Formula & Symmetry & Case & observed & Method & Result \\
\hline
Ge4S3Se5 & C2 & - & - & PBE & lattice constant a 11.24 Å; lattice constant b 5.926 Å; lattice constant c 11.11 Å; density 3.873 g/cm³; mean distance to the nearest neighbour 2.320 Å; β of the conventional cell 115.0 ° \\
KAlF4 (potassium aluminum tetrafluoride) & I-4m2, #119 & - & - & PBE & lattice constant a 7.321 Å; density 2.362 g/cm³; mean distance to the nearest neighbour 1.900 Å; shortest distance between two atoms 1.716 Å \\
Al2Ga3InN6 & Cm, #8 & Ge_Ga center (site 3 of 3), Ge doping level: 11.1% & - & PBE & lattice constant a 12.03 Å; lattice constant b 3.243 Å; lattice constant c 7.732 Å; mean distance from the doped site to its 4 nearest neighbours 1.927 Å; change in volume per atom 0.845 % \\
In2PAs & R-3m, #166 & - & - & PBEsol & lattice constant a 3.910 Å; lattice constant c 19.41 Å; density 6.504 g/cm³; mean distance to the nearest neighbour 2.755 Å; shortest distance between two atoms 2.733 Å \\
beta-tungsten diphosphide & - & - & a = 3.164, c = 4.98 Å (orthorhombic Cmc2_1, powder X-ray diffraction, on the paper's own axes), density 9.17 g/cm³ (MoP2 type) & PBEsol & lattice constant a 3.151 Å; lattice constant b 11.14 Å; lattice constant c 4.960 Å; density 9.372 g/cm³; mean distance to the nearest neighbour 2.268 Å; shortest distance between two atoms 2.164 Å \\
Ag4CsSe3 & P4/mmm, #123 & Cl_Se center (4-fold site), 1/12 substitution & - & LDA & lattice constant a 4.279 Å; lattice constant c 10.23 Å; mean distance from the doped site to its 4 nearest neighbours 2.857 Å; change in volume per atom 0.838 % \\
YAu4Ag & F-43m & - & - & PBEsol & lattice constant a 7.692 Å \\
Mg2GeSiN4 & Pc, #7 & - & - & PBEsol & lattice constant a 5.085 Å; lattice constant b 5.387 Å; lattice constant c 8.275 Å \\